Simulation summary

| Crystal | Symmetry | Case | Theory | Result | observed |
|---|---|---|---|---|---|
| F₆Li₂NiPd | I4/mmm | - | r2SCAN+U | cell volume per atom 14 A^3/atom | - |
| Na2Ta4W5H10 | I4/mmm | - | DFT (r2SCAN) | density 12.03 g/cm³; cohesive energy 4.76 eV per atom; D(EF) 0.222 per eV per atom | - |
| Ba₃Fe₂O₇ | Cmcm | - | hybrid DFT (HSE06) | largest atomic magnetic moment 3.77 Bohr magnetons; Js 0.00 T; energy advantage of parallel spin alignment over the best alternative arrangement 0.0 meV per magnetic atom | - |
| HfZr2O2 | Amm2 | - | DFT (r2SCAN) | incompressibility 162 GPa | - |
| Au₆Ga₃Rh₂ | Immm | nonmagnetic calculation | DFT (r2SCAN) | formation energy -0.3 eV per atom | - |
| Ba₅F₈HP | P4mm | - | G0W0@HSE06 | minimum direct G0W0 band gap (HSE06 starting point) 4.01 eV; minimum direct gap minus fundamental gap (G0W0 on HSE06) 0.00 eV | - |
| AlPt₄Si | P31m | - | DFT (r2SCAN) | total magnetic moment per atom 0.0 Bohr magnetons per atom | - |
| Cs₂I₆Th | P3̄m1 | - | DFT (PBE) | formation energy -1.4 eV per atom | - |
| Li8GeO6 | P63cm | - | DFT (r2SCAN) | formation energy -2.1 eV per atom | - |
| BaCaO₆Ti₂ | Fm3̄m | - | DFT (r2SCAN) | total magnetic moment per atom 0.0 Bohr magnetons per atom | - |
| KP₃Zn₄ | P4/mmm | - | DFT (r2SCAN) | cell volume per atom 20 A^3/atom | KP3Zn4 (R-3m): volume 20.19 Å³/atom (200 K, diffraction) |
| BaCsF₆Y | R3 | - | hybrid DFT (HSE06) | calculated VBM–CBM gap 8.2 eV | - |
| Ag₃K₂RbSb₂ | R3̄m | - | hybrid DFT (HSE06) | total magnetic moment per atom 0.0 Bohr magnetons per atom | - |
| AgBiLi₂ | F4̄3m | compare: mixture | PBE against the same mixture | energy above the competing phase assemblage with the Perdew-Burke-Ernzerhof functional 3 meV atom⁻¹ | - |
| Eu4MnS5 | I4 | - | DFT (PBE) | largest atomic magnetic moment 6.67 Bohr magnetons; Js 1.13 T; unsigned degree of spin polarisation at EF 100 %; energy advantage of parallel spin alignment over the best alternative arrangement -66 meV per magnetic atom | - |
| C₂CaO₆Tl₂ | P6̄m2 | - | optB86b-vdW | density 4.41 g/cm³; energy above the lowest-energy combination of other phases 69 meV atom⁻¹ | - |